r²SCAN+D3(BJ) run on Nb2CSSe (P3m1) finished: cell parameter a = 3.293 angstrom, cell length c = 8.809 angstrom, D_calc = 6.201 g/cm³, mean NN distance = 2.361 angstrom, mean interlayer spacing ⟨d⟩ = 8.809 angstrom
r2SCAN meta-GGA run on CoIn8 (P-62m), (10-10) surface, 13.5 Å film finished: calculated VBM–CBM gap = 0.00 eV
HSE06 hybrid DFT run on HgCd4SeTe4(100) surface (Imm2, #44), thickness t = 4.5 Å finished: calculated VBM–CBM gap = 2.55 eV
r2SCAN meta-GGA run on AlIn6Mg5 (Immm, #71) finished: cell parameter a = 4.538 angstrom, cell length b = 8.724 angstrom, cell length c = 13.61 angstrom, D_calc = 5.163 g/cm³, mean NN distance = 3.115 angstrom, shortest interatomic distance d_min = 3.088 angstrom
r2SCAN meta-GGA run on Cu2BaSb2 (P4/nmm, #129), neutral Ba vacancy, supercell size: 30 atoms finished: density of states within about 0.4 eV of the Fermi energy = 0.375 states/eV per atom
HSE06 hybrid DFT run on Hf5C4N (Immm, #71) finished: density of states within about 0.2 eV of the Fermi energy = 0.112 states/eV per atom
PBEsol+SOC run on TbAgTe2 (P-421m), (100) surface, 3.5 Å film (remark: not the ground state) finished: specific surface energy = 0.57 J m-2
evGW0@r²SCAN run on AlNaSe2 (I-42d, #122) finished: calculated min. direct gap = 4.473 eV
r2SCAN meta-GGA run on Mo8Ti (I4/mmm, #139), neutral Mo vacancy (next to 6 Mo and 2 Ti), supercell size: 27 atoms finished: density of states within about 0.4 eV of the Fermi energy = 0.677 states/eV per atom
r²SCAN+SOC run on In5AuLa (P4/mmm, #123) finished: density of states within about 0.4 eV of the Fermi energy = 0.413 states/eV per atom
MACE-MPA-0 (machine-learned potential) run on GaNiPtSc (P-6m2, #187) (remark: without LO-TO splitting) finished: highest optical phonon frequency at Γ = 234 cm-1
HSE06 hybrid DFT run on Ru2Mo4NbTi (R-3m, #166) (remark: doubtful: it includes the strain energy of another functional's geometry) finished: formation energy = 0.06 eV/atom
HSE06 hybrid DFT run on Cu2Sb-type manganese aluminum germanide, Zn substitutional on Ge, 1 of 8 replaced finished: density of states within about 0.4 eV of the Fermi energy = 0.270 states/eV per atom, spin polarization around the Fermi energy = -14.63 %, total magnetization of the cell = 28.52 Bohr magnetons, largest local magnetic moment (spin contribution) = 3.880 Bohr magnetons
OFR2 run on Cu3Fe4LaO12 (Im-3, #204) finished: density of states within about 0.4 eV of the Fermi energy = 0.484 states/eV per atom, spin polarization around the Fermi energy = -32.63 %, largest local magnetic moment (spin contribution) = 2.788 Bohr magnetons [measured: ordered moment = 4.03 μB (for Fe, 50 K, neutron powder diffraction)]
r²SCAN+SOC run on ZrTiSn (P4/nmm), (001) surface, 7.7 Å film finished: density of states within about 0.2 eV of the Fermi energy = 0.688 states/eV per atom
DFT-LDA run on ZrHfCl4Br4 (P2, #3) (remark: doubtful: it includes the strain energy of another functional's geometry) finished: formation energy = -1.88 eV/atom